According to r²SCAN, CsGaO2 (space group Fd-3m) has a net spin moment of 0.00 μB per atom. According to r²SCAN, KCd(CO3)F (space group P-6m2, no. 187) has a cell volume per atom of 13.9 A^3/atom. In the lab, it shows a volume of 14.44 Å³/atom (293 K, diffraction). According to HSE, Ca2ThAs2Br2 (space group R-3m, no. 166) has a computed bandgap energy of 1.49 eV. According to an independent-particle absorption spectrum (r2SCAN+rVV10, shifted to HSE06's gap), LiScSe2 (space group R-3m, no. 166) has an electronic contribution to the relative permittivity at the independent-particle level of 6.81, a spread of the absorption onset energy E_onset between polarisations of 0.19 eV and a computed absorption onset relative to the band gap of 1.03 eV. At the r²SCAN level, ScCd3 (space group P6_3/mmc, no. 194) shows a transport spin polarization (negative if minority spins dominate) of 0.0 %, a minimum plasma frequency over all directions of 4.44 eV, a largest principal plasma frequency of 4.58 eV, a resistivity–MFP product of 14.5 10⁻¹⁶ Ω m², a (ρλ)_min (best transport axis) of 13.0 10⁻¹⁶ Ω m² and a highest ρλ among the transport axes of 15.4 10⁻¹⁶ Ω m². According to HSE, geikielite (MgTiO3) (space group R-3) has an optical dielectric constant of 4.10, a minimum optical phonon frequency at q = 0 of 225 cm-1 and a highest zone-centre vibrational frequency including the LO shift of 830 cm-1. At the GGA-PBEsol level, CsPd2As2 (space group C2/m, no. 12) shows a line resistivity at 8 nm linewidth and 300 K (square cross-section) of 35.5 uOhm cm. According to r2SCAN+rVV10, from the Fermi surface, D022 hafnium trialuminide (space group I4/mmm, no. 139) has an average Drude plasma frequency of 5.05 eV.